DFT results

crystal, symmetry, experiment, functional, result
digallium pentatelluride (Ga2Te5), Cmc2_1, -, r²SCAN and r²SCAN+rVV10, refractive index n_a (E ∥ a) 4.205; n (E ∥ b) 3.157; n (E ∥ c) 3.366
SrMg3(CO3)4, R32, -, r²SCAN, ordinary index of refraction n_o (E ⊥ c) 1.675; n (E ∥ c) 1.513
AgNO2, Imm2, -, r²SCAN, refractive index n_a (E ∥ a) 1.762; n (E ∥ b) 2.274; n (E ∥ c) 2.046
AgGaTeS, Cc, -, r²SCAN and r²SCAN+rVV10, refractive index with the optical electric field at polar angle 44° from the z-axis and azimuthal angle 180° from the x-axis 2.796; n (E ∥ b) 2.850; refractive index with the optical electric field at polar angle 46° from the z-axis and azimuthal angle 0° from the x-axis 2.882
SrBi4S7, Cm, -, r²SCAN, refractive index with the optical electric field at polar angle 45° from the z-axis and azimuthal angle 0° from the x-axis 2.900; refractive index with the optical electric field at polar angle 45° from the z-axis and azimuthal angle 180° from the x-axis 3.188; n (E ∥ b) 3.318
SiTe, Cmc21, -, r²SCAN, refractive index n_a (E ∥ a) 3.458; n (E ∥ b) 2.995; n (E ∥ c) 3.333
majindeite (Mg2Mo3O8), -, -, r²SCAN and r²SCAN+U, ordinary index of refraction n_o (E ⊥ c) 2.986; n (E ∥ c) 1.885
W3Se2S4, P-6m2, -, r²SCAN, ordinary index of refraction n_o (E ⊥ c) 3.653; n (E ∥ c) 2.249
Ag2MgGeS4, Pmn2_1, -, r²SCAN, refractive index n_a (E ∥ a) 2.292; n (E ∥ b) 2.398; n (E ∥ c) 2.406
SnGeSe2, Pmc21, -, r²SCAN and r²SCAN+rVV10, refractive index n_a (E ∥ a) 3.868; n (E ∥ b) 3.663; n (E ∥ c) 3.773
BaCa2SbAs, P4mm, -, r²SCAN, ordinary index of refraction n_o (E ⊥ c) 2.522; n (E ∥ c) 2.431
Ca3MoN4, Pmn21, -, r²SCAN, refractive index n_a (E ∥ a) 2.245; n (E ∥ b) 2.202; n (E ∥ c) 2.238
Ag2WS4, P-42m, -, r²SCAN, ordinary index of refraction n_o (E ⊥ c) 2.307; n (E ∥ c) 2.073
Mg2AuInSe4, I-42m, -, r²SCAN and r²SCAN+rVV10, ordinary index of refraction n_o (E ⊥ c) 2.616; n (E ∥ c) 2.491
wurtzite gallium phosphide, P6_3mc, "GaP (F-43m): refractive index 3.3 (300 K), refractive index 3.31 (typical value)", r²SCAN, ordinary index of refraction n_o (E ⊥ c) 3.011; n (E ∥ c) 3.074
ordered In0.5Ga0.5PS4, P222, -, r²SCAN, refractive index n_a (E ∥ a) 2.066; n (E ∥ b) 2.042; n (E ∥ c) 1.928
BCBF (BaCa(BO3)F), Cm, -, r²SCAN, refractive index with the optical electric field at polar angle 8° from the z-axis and azimuthal angle 0° from the x-axis 1.645; refractive index with the optical electric field at polar angle 82° from the z-axis and azimuthal angle 180° from the x-axis 1.686; n (E ∥ b) 1.694
alpha-mercury sulfide, -, "refractive index 2.6018 (at 10000 nm, in the basal plane, 295 K), refractive index 3.201 (cinnabar, at 589 nm, along c, 293 K)", r²SCAN, ordinary index of refraction n_o (E ⊥ c) 2.659; n (E ∥ c) 2.965
CsTmSiS4, P2_12_12_1, -, r²SCAN, refractive index n_a (E ∥ a) 2.158; n (E ∥ b) 2.119; n (E ∥ c) 1.953
InAl2Sb3, Cc, -, r²SCAN and r²SCAN+rVV10, refractive index with the optical electric field at polar angle 39° from the z-axis and azimuthal angle 180° from the x-axis 3.349; n (E ∥ b) 3.363; refractive index with the optical electric field at polar angle 51° from the z-axis and azimuthal angle 0° from the x-axis 3.373
ErAgTe2, P-42_1m, -, r²SCAN, ordinary index of refraction n_o (E ⊥ c) 3.189; n (E ∥ c) 3.055
HgP2, R3m, -, r²SCAN, ordinary index of refraction n_o (E ⊥ c) 4.434; n (E ∥ c) 3.322
AlGeP, P3m1, -, r²SCAN, ordinary index of refraction n_o (E ⊥ c) 3.156; n (E ∥ c) 3.077
SrCaMgSbAs, Cmc2_1, -, r²SCAN and r²SCAN+rVV10, refractive index n_a (E ∥ a) 2.907; n (E ∥ b) 2.898; n (E ∥ c) 2.850
Na3VOS3, Cmc2_1, -, r²SCAN, refractive index n_a (E ∥ a) 2.040; n (E ∥ b) 2.031; n (E ∥ c) 1.791
MgGaAlTe2Se2, P1, -, r²SCAN, refractive index with the optical electric field at polar angle 82° from the z-axis and azimuthal angle −174° from the x-axis 2.477; refractive index with the optical electric field at polar angle 71° from the z-axis and azimuthal angle 93° from the x-axis 2.496; refractive index with the optical electric field at polar angle 20° from the z-axis and azimuthal angle −62° from the x-axis 2.573
clinohedrite (CaZnSiO4·H2O), -, "refractive index 1.667 (clinohedrite, at 589 nm, single value for biaxial crystal)", r²SCAN, refractive index with the optical electric field at polar angle 86° from the z-axis and azimuthal angle 0° from the x-axis 1.687; refractive index with the optical electric field at polar angle 4° from the z-axis and azimuthal angle 180° from the x-axis 1.691; n (E ∥ b) 1.692
Zn3Al2Se6, R3, -, r²SCAN, ordinary index of refraction n_o (E ⊥ c) 2.397; n (E ∥ c) 2.426
ordered Ba0.5Ca0.5Ga2O4, Imm2, -, r²SCAN, refractive index n_a (E ∥ a) 1.797; n (E ∥ b) 1.839; n (E ∥ c) 1.828
Sr2Ca2BiSbO, I4mm, -, r²SCAN, ordinary index of refraction n_o (E ⊥ c) 2.844; n (E ∥ c) 2.708
copper thiophosphate (Cu3PS4), I-42m, -, r²SCAN, ordinary index of refraction n_o (E ⊥ c) 3.002; n (E ∥ c) 3.044
3R beta-CuSCN, R3m, -, r²SCAN, ordinary index of refraction n_o (E ⊥ c) 1.943; n (E ∥ c) 2.498